Computed values

silver tin gallium fluoride AgSnGaF₆ (space group P312), at 10 GPa / r²SCAN / lattice constant a 5.676 Å / lattice constant c 4.232 Å / density 5.770 g/cm³ / mean distance to the nearest neighbour 1.977 Å / shortest distance from Sn to its first shell of neighbours 2.323 Å / longest distance from Sn to its first shell of neighbours 2.323 Å
Ge₂SeTe (space group R3m), +3% uniaxial strain along [1-100], other dimensions held / HSE / theoretical band gap 0.60 eV
scandium indium aluminum nitride Sc₂InAlN₄ (space group P3m1) / HSE / theoretical band gap 2.77 eV
MnIrPtAu (space group Pmmm), on the lattice of TiIrPtAu / PET-OMat-S (machine-learned potential) / lowest optical phonon at the zone centre (negative if imaginary) 87.01 cm⁻¹
Cs2YbCl4 (space group I4/mmm), +1.5% biaxial strain in the (001) plane / r²SCAN / energy relative to the unstrained cell 2.345 meV/atom / mean in-plane stress, positive in tension 0.674 GPa
Hf₆AuSn intermetallic (space group Pm3̄) / N12 / volume 20.3 Å³ per atom
Cr₂Te₃Se (space group P2₁) / SevenNet-0 (machine-learned potential) / bulk modulus 38 GPa
AuIn2 (space group Fm-3m), +1.6% uniaxial strain along [111] / GGA-PBEsol / volume 23.4 Å³ per atom; vs lab value: unstrained AuIn2 (Fm-3m): volume = 22.91 Å³/atom (diffraction)
IrNiCu₄ intermetallic (space group P4/mmm) / r²SCAN (remark: doubtful) / electron-phonon coupling constant λ 0.293
alpha-Sn, +2.4% biaxial strain in the (001) plane / r²SCAN / density of states within about 0.2 eV of the Fermi level 0.047 states/eV per atom / energy relative to the unstrained cell 8.286 meV/atom / mean in-plane stress, positive in tension 1.496 GPa
CuPtAl₂ intermetallic (space group Cmmm) / MACE-MPA-0 (machine-learned potential) / volume 13.9 Å³ per atom
LT-PtTiGe, +0.8% biaxial strain in the (001) plane / HSE / volume 17.5 Å³ per atom
SnGeSSe (space group Cm) / LMBJ / theoretical band gap 0.55 eV
Hf₂N₂O (space group I4/mmm) / r2SCAN+rVV10 / theoretical band gap 2.38 eV
manganese hafnium oxide MnHfO₃ (space group R3̄) / HSE / theoretical smallest direct gap 5.010 eV / largest spin moment on one atom 4.421 μB
Cd2Sn2As2BiSb (space group C2), +1.2% uniaxial strain along [100] / SevenNet-l3i5+D3(BJ) (machine-learned potential) / lowest optical phonon at the zone centre (negative if imaginary) 30.40 cm⁻¹
TiSi₂C₃ (space group I4̄m2) / MACE-MPA-0+D3(BJ) (machine-learned potential) / volume 11.1 Å³ per atom
Ga₃In₂P₄Sb (space group R3m) / BEEF-vdW / theoretical band gap 0.00 eV
MoGeSi (space group C2/c) / PET-OMat-S (machine-learned potential) / shear modulus (Hill average) 86.85 GPa / Young's modulus (Hill average) 222.3 GPa / Poisson's ratio (Hill average) 0.280 / longitudinal speed of sound in a polycrystal 6.160 km/s / transverse speed of sound in a polycrystal 3.407 km/s / elastic Debye temperature 462.9 K
Ga₄Te₃Se (space group Pm), +1.5% shear strain between [100] and [010] / HSE06+D3(BJ) / theoretical smallest direct gap 1.042 eV / energy relative to the unstrained cell 0.651 meV/atom / shear stress 0.502 GPa
Cu5In (space group C2/m) / GGA-PBEsol / lowest optical phonon at the zone centre (negative if imaginary) 78.44 cm⁻¹
lanthanum molybdenum oxide La₆MoO₁₂ (space group R3̄), +1.5% biaxial strain in the (10-10) plane, other dimensions held / GGA-PBEsol / static dielectric constant 37.3
MnGe₂I₆ (space group C2/m) / rVV10 (remark: doubtful) / electron effective mass 1.58 electron masses
HfMo3 (space group P4/mmm) / r2SCAN+SOC / density of states within about 0.2 eV of the Fermi level 0.729 states/eV per atom / mean Fermi velocity 6.018 10⁵ m/s